Calculated properties

Ni3PSn2Cl (R3m) by PET-OMat-S (machine-learned potential) → atomic volume 17 A^3/atom
cinnabar-type CdTe (P3$_{1}$21, No. 152), +0.75% equibiaxial strain in (0001) by Stillinger-Weber (force field) → atomic volume 33 A^3/atom; vs observed: unstrained CdTe (F-43m): volume = 34.01 Å³/atom (diffraction)
TiAl (P-6m2), -1% biaxial strain in the (0001) plane by LDA → atomic volume 15 A^3/atom
intermetallic NiCu$_{8}$Sn$_{3}$ (I$\bar{4}$m2, No. 119) by PBEsol → atomic volume 14 A^3/atom
ScGaAl2N4 (Pm) by PET-OMat-S (machine-learned potential) → atomic volume 12 A^3/atom
In (C2/m, No. 12) by PBEsol → atomic volume 26 A^3/atom; vs observed: In (I4/mmm): volume = 25.49 Å³/atom (diffraction)
Ag2I3 (R-3c), at 3 GPa by GFN1-xTB (tight binding) → atomic volume 31 A^3/atom
intermetallic AgAl$_{3}$ (P4/mmm, No. 123) by PBE → atomic volume 17 A^3/atom
NiAs-type MoN, +1% equibiaxial strain in (0001) by PBEsol → atomic volume 10 A^3/atom; vs observed: unstrained MoN (P63mc): volume = 10.01 Å³/atom (diffraction)
Ag$_{2}$PbGeTe$_{4}$ (Ama2, No. 40), -0.8% equibiaxial strain in (001) by PBEsol → atomic volume 30 A^3/atom
yttrium scandium nitride (YSc$_{2}$N$_{3}$) (P4/mmm, No. 123), +0.75% equibiaxial strain in (100) by PET-MAD-S 1.6 (machine-learned potential) → atomic volume 13 A^3/atom
niobium tin sulfide (NbSn$_{3}$S$_{8}$) (R$\bar{3}$m, No. 166) by r2SCAN → atomic volume 23 A^3/atom
intermetallic Ru$_{3}$Ir$_{2}$Co (C2/m, No. 12), -0.5% equibiaxial strain in (100) by PET-OMat-S (machine-learned potential) → atomic volume 13 A^3/atom
ZrTi3O8 (P1) by SevenNet-l3i5 (machine-learned potential) → atomic volume 13 A^3/atom
cubic CsPbBr$_{3}$, ε_[111] = -2.4%, uniaxial by PBEsol → atomic volume 40 A^3/atom; vs observed: unstrained CsPbBr3 (Pm-3m): volume = 40.45 Å³/atom (diffraction)
indium thallium gallium telluride (In$_{2}$TlGaTe$_{4}$) (I222, No. 23), -1.2% equibiaxial strain in (100) by PBEsol → atomic volume 29 A^3/atom